Calculated properties

nantokite (CuCl) was studied in optB86b-vdW, where its elastic constant C33 equals 61.9 GPa, its elastic constant C44 equals 10.0 GPa and its elastic constant C66 equals 10.0 GPa. Experimentally, CuCl (F-43m) has a C44 of 15.7 GPa (cubic ZnS structure). monoclinic NaV₂O₄ [No. 15] was studied in PBE+U, where its longitudinal speed of sound equals 5.33 km/s, its transverse speed of sound equals 2.80 km/s and its Debye temperature equals 344 K. half-Heusler MnIrSn was studied in r2SCAN+D3, where its spin moment of Mn equals 3.88 μB. Within HSEsol, MgTa2O6 [P42/mnm] is found to have a computed least direct gap of 4.50 eV. Experiment gives MgTa2O6 (P42/mnm) a band gap of 4.28 eV (absorption edge in optical transmission). Within PBE0, orthorhombic LiMgVO₄ [No. 63] is found to have an electronic permittivity of 3.25. Within r2SCANh, cotunnite-type CaH₂ is found to have a computed band gap of 4.15 eV. La5Si3 [I4/mcm] was studied in vdW-DF-cx, where its spin moment of La equals 0.00 μB. Within r2SCANh, CsCl-type PdIn is found to have a formation energy of -0.65 eV/atom. In the lab, it shows a formation enthalpy of -122.8 kJ/mol (powder, 320 K, liquid-tin solution calorimetry). Within revPBE+D3, chalcopyrite ZnSiAs₂ is found to have a volume of 20.9 Å³/atom. Within B3LYP, orthorhombic LuFeO3 [Pnma] is found to have a computed least direct gap of 3.57 eV. When it is measured, the optical gap is 2.06 eV (taking the gap as direct, at an unstated temperature, from a Tauc plot of absorbance, on a powder). Within B3LYP, ZnCr2O4 [Fd-3m] is found to have a formation energy of -2.33 eV/atom. In experiments on it, the formation enthalpy is -2.2921 eV/atom (298 K). HoVO4 [I41/amd] was studied in revPBE+D3, where its bulk modulus equals 136 GPa. When it is measured, the bulk modulus is 143 GPa (powder, high-pressure X-ray diffraction in argon).